Volume: calculated and measured

Ba2Ni2ClF7 (P21/m): expt.: 15.37 Å³/atom (diffraction) | calculated: r2SCAN+U 15.51 Å³/atom
C2HAg2ClN2S2 (P21/c): expt.: 17.07 Å³/atom (291 K, diffraction) | calculated: r2SCAN+rVV10 16.4 Å³/atom
Sr2Fe2O5 (Ima2): expt.: 13.57 Å³/atom (diffraction) | calculated: DFT (PBE) 13.76 Å³/atom; r2SCAN+rVV10 13.34 Å³/atom; r2SCAN meta-GGA 13.48 Å³/atom
UIr2Si2 (P4/nmm): expt.: 16.25 Å³/atom (diffraction) | calculated: r2SCAN meta-GGA 16.76 Å³/atom; DFT (PBE) 16.72 Å³/atom
P (Cmce): expt.: 19.03 Å³/atom (293 K, diffraction) | calculated: DFT-LDA 17.31 Å³/atom; PBEsol+D3 17.01 Å³/atom; PBE+D3 19.48 Å³/atom
B3N3H3Br3 (Pnma): expt.: 16.56 Å³/atom (123 K, diffraction) | calculated: r2SCAN+rVV10 16.05 Å³/atom
C3H4ON2S (P-1): expt.: 10.56 Å³/atom (123 K, diffraction) | calculated: r2SCAN+rVV10 9.89 Å³/atom
PdSn (Pnma): expt.: 18.74 Å³/atom (diffraction) | calculated: DFT (PBEsol) 18.96 Å³/atom; DFT-LDA 18.68 Å³/atom; DFT (PBE) 19.97 Å³/atom
C18H14F4N2O2 (P-1): expt.: 9.65 Å³/atom (100 K, diffraction) | calculated: r2SCAN+rVV10 9.14 Å³/atom
Na2BeSi2O6 (Fdd2): expt.: 11.67 Å³/atom (diffraction) | calculated: r2SCAN meta-GGA 11.54 Å³/atom
CaMg2Bi2 (P-3m1): expt.: 29.76 Å³/atom (diffraction); 29.57 Å³/atom (173 K, diffraction) | calculated: PBE0 30.12 Å³/atom; HSE06 hybrid DFT 30.12 Å³/atom; DFT (PBEsol) 29.48 Å³/atom
rosenhahnite (Ca3Si3O8(OH)2): expt.: 11.67 Å³/atom (diffraction) | calculated: r2SCAN meta-GGA 11.64 Å³/atom